- bcc Ta: vdW-DF-cx volume 17.8 Å³ per atom; vs observed: volume = 18.01 Å³/atom (diffraction)
- MnP-type IrSi, (100) surface plane, d_slab = 8.4 Å: r2SCAN+SOC WF 5.10 eV; vs observed: IrSi (Pnma): work function = 5.08 eV (photoemission in UHV)
- PtS2 (space group P-3m1), sheet, 1 layer: DFT (PBEsol) EA 4.70 eV
- O3 Pb1 Sn2 (space group Pmmn), 2D form, thickness of 2 layers: DFT-LDA energy of cleavage 0.48 J m⁻²
- Rh1 Si3 Th1 (space group I4mm), Zn substituting for Si (Zn_Si) (4-fold site), sublattice concentration 1/15: r2SCAN meta-GGA substitution energy E_sub 0.26 eV
- Mg1 Te1 (space group P6₃mc), (101̄0) surface plane, d_slab = 3.9 Å: DFT (PBEsol) specific surface energy 0.31 J m⁻²
- Hf1 Nb1 Se4, Br substituting for Se (Br_Se) (next to 1 Hf and 2 Nb) in a sheet, doped with 6.25% bromine: DFT (PBE) (remark: doubtful: the cells may differ in a second way, such as a distortion that only some of them made, so their differences needn't come from the stated change) electronic DOS in a window of about ±0.4 eV centered on the Fermi energy 0.352 states/eV per atom
- Ag2S (space group Cmcm), (010) surface, 13.9 Å film: PBE+D3 (remark: doubtful: it includes the strain energy of another functional's geometry) specific surface energy 0.56 J m⁻²
- Mn2 S1 Te1 (space group R3m), (112̄0) surface plane, d_slab = 4.2 Å: DFT (PBE) magnetic moment 2.49 μ_B/atom
- Ga2 Se1 Te1 (space group P3̄m1), 2D form, thickness of 2 layers: PBE+D4 energy of cleavage 0.33 J m⁻²
- InGa3Se4 (space group Cm), sheet, 1 layer: MS2 (remark: doubtful) ionization potential 6.09 eV
- Ni2 Pd1 Si4 Zr1 (space group Pm): DFT (PBE) electronic DOS in a window of about ±0.4 eV centered on the Fermi energy 0.422 states/eV per atom
- TaSi4C5 (space group P3m1), Ga substituting for Si (site 4 of 4), 1 in 28: GFN1-xTB (tight binding) electronic DOS in a window of about ±0.4 eV centered on the Fermi energy 0.234 states/eV per atom
- MnP-type NiSi: DFT (PBE) volume 12.3 Å³ per atom; vs observed: volume = 12.09 Å³/atom (diffraction)
- Ge6 Hf4 Ni7 (space group Im3̄m): DFT (PBE) lattice constant a 7.913 Å, calculated density 10.46 g/cm³, average nearest-neighbor distance 2.542 Å, avg. distance from Hf to its 12 NNs 2.821 Å
- Co2 Mo2 Ni1 Si4 (space group P3m1), (112̄0) surface plane, d_slab = 5.6 Å: PET-OMat-S (machine-learned potential) specific surface energy 1.70 J m⁻²
- TiTaSiGe (space group Pmmn), (100) surface, 3.6 Å film: DFT (PBE) WF 4.01 eV
- CdZnS2 (space group R3m), neutral S vacancy (next to 3 Cd and 1 Zn), 28-atom cell: DFT (PBEsol) theoretical maximum gap around the Fermi energy 1.894 eV, theoretical ε(lowest unoccupied) − ε(highest occupied) 1.894 eV
- Pt1 S1 Se1 (space group P3m1), P substituting for Se (P_Se) (site 3 of 4), sublattice concentration 1/12: rev-vdW-DF2 substitution energy E_sub 0.24 eV
- Co3 Fe1 Mn1 Ni3 (space group P4̄m2): DFT (PBEsol) lattice constant a 3.510 Å, c 6.883 Å
- Ga3 Ir1 (space group P4₂/mnm): RPBE electronic DOS in a window of about ±0.4 eV centered on the Fermi energy 0.181 states/eV per atom
- Ge1 Pd2 Si1 (space group Pmc2₁): MACE-MPA-0 (machine-learned potential) (remark: without LO-TO splitting) highest optical phonon frequency at Γ 298 1/cm
- Ba2 Nb1 O6 Ti1 (space group P4/mmm): DFT (PBEsol) lattice constant a 4.038 Å, c 8.066 Å
- NaMg4Sc (space group F-43m), neutral Mg-on-Sc antisite, 24-atom cell: DFT (PBEsol) electronic DOS in a window of about ±0.4 eV centered on the Fermi energy 0.721 states/eV per atom
- Mo1 W1 (space group Cmmm), (100) surface plane, d_slab = 4.8 Å: DFT (PBE) specific surface energy 3.81 J m⁻²
- Ga3 Ge4 Te4 Tl1 (space group Cm), 2D form, thickness of 2 layers: HSE06 hybrid DFT (remark: doubtful: the step to a band edge, which was taken from another method's bands, may not hold here) ionization potential 4.69 eV
- Bi1 Sb1 Se1 Te2 (space group P1), neutral Sb-on-Bi antisite (Sb_Bi) (next to 2 Se and 4 Te), relative to the pure elements, supercell of 30 atoms: DFT (PBEsol) defect formation enthalpy ΔHf 0.25 eV
- CoNiGe2 (space group Pmc21), (010) surface, 11.7 Å film: r2SCAN meta-GGA theoretical energy gap 0.00 eV
- alpha-SnO, 2D form, 1 monolayer: r2SCAN+D3(BJ) EA 2.34 eV; vs observed: SnO (P4/nmm): electron affinity = 3.8 eV (printed film about 4 nm thick, UPS)
- Na2 S1 (space group Fm3̄m): PBE+D3(BJ) (remark: doubtful: it includes the strain energy of another functional's geometry) formation energy from the elements -1.18 eV per atom; vs observed: formation enthalpy = -372 kJ/mol, or -1.29 eV/atom (cubic, 298 K)
- NiSbS (space group P213), (001) surface, 5.9 Å film: DFT (PBEsol) WF 4.61 eV
- Hf1 Mo1 N2 (space group P6̄m2), (112̄0) surface plane, d_slab = 5.4 Å: r2SCAN meta-GGA specific surface energy 1.11 J m⁻²